Computed values

Q: What does GGA-PBEsol give for orthorhombic Mo₃Rh₄Ni (space group Cmm2)?
A: The computed band-gap energy is 0.00 eV.

Task: estimate the r2SCAN-L result for rhombohedral PdCu (space group R-3m).
Answer: computed band-gap energy 0.00 eV
Experiment gives PdCu (Pm-3m) a band gap of 0 eV (metallic, no gap).

Task: estimate the r2SCAN+rVV10 result for trigonal TiMnTe₄ (space group P-3m1) (+1.5% (0001) biaxial strain).
Answer: computed band-gap energy 0.00 eV

Q: What does rVV10 give for LiTaO3 (space group R-3c) (+6.75% shear strain between [0001] and [1-100])?
A: The computed band-gap energy is 3.20 eV.
In experiments on unstrained LiTaO3 (R3c), the band gap is 4.7 eV.

Q: What does evGW0@r2SCAN give for monoclinic MgCu₂SiSSe₃ (space group Cm) (50% unlike-species pairs, Cm ordering)?
A: The computed band-gap energy is 1.71 eV.

Task: estimate the HSE06 hybrid DFT result for monoclinic La₅Nb₂O₁₂ (space group C2/m) (ε_[100] = +2.25%, uniaxial).
Answer: computed band-gap energy 0.00 eV

Task: estimate the rVV10 result for CH5NO2 (space group Pc) (at 4 GPa).
Answer: computed band-gap energy 3.91 eV

Task: estimate the HSE06+D3(BJ) result for triclinic C₆H₁₆Al₂Cl₄N₂ (space group P-1).
Answer: computed band-gap energy 6.99 eV

Q: What does DFT-LDA give for tetragonal Ga₄AlP₅ (space group I-4m2) (1.5 GPa)?
A: The computed band-gap energy is 1.40 eV.

Task: estimate the HSE06 hybrid DFT result for rhombohedral CdGa₄Bi₄Se (space group R3m).
Answer: computed band-gap energy 0.00 eV

Task: estimate the WC result for La2Pd4Pt2In (space group C2/m).
Answer: computed band-gap energy 0.00 eV

Task: estimate the HSE06 hybrid DFT result for monoclinic La₄ZnCd₂HgSi₄ (space group C2).
Answer: computed band-gap energy 0.00 eV

Q: What does HSE06 hybrid DFT give for NiCrF5 (space group C2/c)?
A: The computed band-gap energy is 4.82 eV.

Q: What does HSE06 hybrid DFT give for orthorhombic Ti₂WMoS₈ (space group Pmm2)?
A: The computed band-gap energy is 0.00 eV.

Q: What does HSE06 hybrid DFT give for trigonal CoNi₄Al₅ (space group P3m1) (8 GPa)?
A: The computed band-gap energy is 0.00 eV.

Task: estimate the SOGGA11 result for delafossite AgAlO2 (space group R-3m) (-2.4% uniaxial strain along [1-100], other dimensions held).
Answer: computed band-gap energy 1.50 eV
As measured, unstrained AgAlO2 (3-layer polytype, R-3m) has a band gap of 3.2 eV (powder, diffuse reflectance).

Task: estimate the HSE06 hybrid DFT result for hexagonal Nb₃AlN₂ (space group P6₃/mmc) (-3% (0001) biaxial strain).
Answer: computed band-gap energy 0.00 eV

Q: What does PBE0 give for In5As3S3 (space group Pmm2) (+2.4% biaxial strain in the (010) plane)?
A: The computed band-gap energy is 1.59 eV.

Q: What does r2SCAN+D3(BJ) give for monoclinic C₁₀H₁₀O₂S₂ (space group C2/c) (+1.5% biaxial strain parallel to (010), zero out-of-plane strain)?
A: The computed band-gap energy is 3.78 eV.

Q: What does mBEEF give for monoclinic W₂Pt₂AlCu (space group P2₁/m) (-2% (001) biaxial strain)?
A: The computed band-gap energy is 0.00 eV.

Task: estimate the HSE06 hybrid DFT result for orthorhombic Sc₂PSe (space group Pmmn) (+1.5% (001) biaxial strain).
Answer: computed band-gap energy 0.00 eV

Q: What does HSE06 hybrid DFT give for tetragonal Co₄Pt₅In (space group P4/mmm)?
A: The computed band-gap energy is 0.00 eV.

Q: What does r2SCAN+D3(BJ)-ATM give for Nb4Ag3 (space group P6/mmm)?
A: The computed band-gap energy is 0.00 eV.

Q: What does GGA-PBEsol give for tetragonal SrLaGaO₄ (space group I4mm) (constrained to the SrLaAlO₄ lattice)?
A: The computed band-gap energy is 3.13 eV.

Task: estimate the SCC-DFTB (tight binding) result for monoclinic C (space group C2/m) (ε_[100] = +0.5%, uniaxial).
Answer: computed band-gap energy 6.75 eV
Experiment gives unstrained C (phase not stated) a band gap of 5.5 eV (293 K, insulating carbon).

Q: What does WC give for orthorhombic Ba₂ZnSbBi (space group Cmc2₁) (remark: doubtful: the gap is so narrow that the bands may be crossed or inverted)?
A: The computed band-gap energy is 0.07 eV.

Task: estimate the sX-LDA result for monoclinic Ga₂Se₃ (under +3.6% shear between [100] and [010]).
Answer: computed band-gap energy 1.75 eV
As measured, unstrained Ga2Se3 (Cc) has a band gap of 2.28 eV (optical absorption edge).

Q: What does ωB97X give for tetragonal SiO₂ (space group I4₁/amd)?
A: The computed band-gap energy is 13.90 eV.
Experimentally, SiO2 (phase not stated) has a band gap of 9.0 eV (300 K).

Q: What does r2SCAN+D3(BJ) give for SbGaF6 (space group R-3)?
A: The computed band-gap energy is 4.26 eV.

Task: estimate the DD-RSH-CAM result for triclinic C₁₂H₁₂N₂Te₂ (space group P-1) (ε_[001] = -1.2%, uniaxial).
Answer: computed band-gap energy 3.12 eV

Q: What does DD-r2SCANH give for trigonal TlMgSbBr₆ (space group P312)?
A: The computed band-gap energy is 3.94 eV.

Q: What does HSE06 hybrid DFT give for Ba3ZnP2O (space group P4/mmm) (at 1.5 GPa)?
A: The computed band-gap energy is 1.13 eV.